{"formula": "CuSrP", "sg": "P6_3/mmc", "case": "neutral V(Sr) center, vs. pure elements, 24 atoms/cell", "xc": "PBE", "remark": "doubtful: it includes the strain energy of another functional's geometry", "formation energy [eV]": 3.02}
{"formula": "beta-cristobalite SiO2", "sg": "I-42d", "observed": "SiO2 (P42/mnm): optical gap = 8.75 eV (single crystal, 290 K, optical absorption threshold)", "xc": "PBE0@PBE", "calculated smallest direct gap [eV]": 8.306}